DFT results

1. Sb (antimony) [No. 221]: GGA-PBEsol volume 29 Å^3/atom; vs experiment: volume = 31.55 Å³/atom (diffraction)
2. MoTa3O8 [No. 8], at 6 GPa: GGA-PBE volume 13 Å^3/atom
3. LiAgGeO3 [Pmm2]: MACE-MPA-0 (machine-learned potential) volume 14 Å^3/atom
4. MoCu5 [No. 167]: r2SCAN+rVV10 volume 12 Å^3/atom
5. CuPt-ordered In2PAs [No. 160], +0.5% uniaxial strain along [0001]: GGA-PBE volume 28 Å^3/atom
6. CuBS2 [No. 122], +0.5% biaxial strain in the (001) plane: GGA-PBEsol volume 14 Å^3/atom
7. B6N5P [No. 155], at 4 GPa: rev-vdW-DF2 volume 9 Å^3/atom
8. TiVP4O14 [No. 1]: GGA-PBE volume 13 Å^3/atom
9. Pb2TiNbO6 [No. 123]: SevenNet-0 (machine-learned potential) volume 13 Å^3/atom
10. PbSi2CGe2 [No. 156]: GGA-PBE volume 19 Å^3/atom
11. SnGe3 [No. 115]: GGA-PBE volume 27 Å^3/atom
12. TaVSe5 [Pm]: GGA-PBE volume 27 Å^3/atom
13. PtCu5 [No. 164]: EAM (force field) volume 12 Å^3/atom
14. Cu3Bi [No. 225]: RPBE volume 17 Å^3/atom
15. NaCl-type strontium telluride, +1.2% uniaxial strain along [001]: GGA-PBE volume 38 Å^3/atom
16. SnSiO4 [No. 9]: GGA-PBE volume 20 Å^3/atom
17. Mn2Co [No. 69]: GGA-PBEsol volume 11 Å^3/atom
18. SnSi5Ge6 [No. 5], +1% biaxial strain in the (010) plane: GGA-PBEsol volume 23 Å^3/atom
19. Pb2GeSn [P3m1], at 3 GPa: r²SCAN volume 33 Å^3/atom
20. CoNiPAs [No. 25], at 8 GPa: PET-OMat-S (machine-learned potential) volume 13 Å^3/atom
21. 33R-silicon carbide: PET-OMat-S (machine-learned potential) volume 10 Å^3/atom; vs experiment: SiC (P3m1): volume = 10.35 Å³/atom (diffraction)
22. WS3 (tungsten trisulfide) [No. 64]: PET-OMAD-S (machine-learned potential) volume 24 Å^3/atom
23. AlBN2 [P-3m1]: PBE+D3(BJ) volume 12 Å^3/atom
24. Ba2CaTeO6 [No. 87]: PET-OMAD-S+D3(BJ) (machine-learned potential) volume 15 Å^3/atom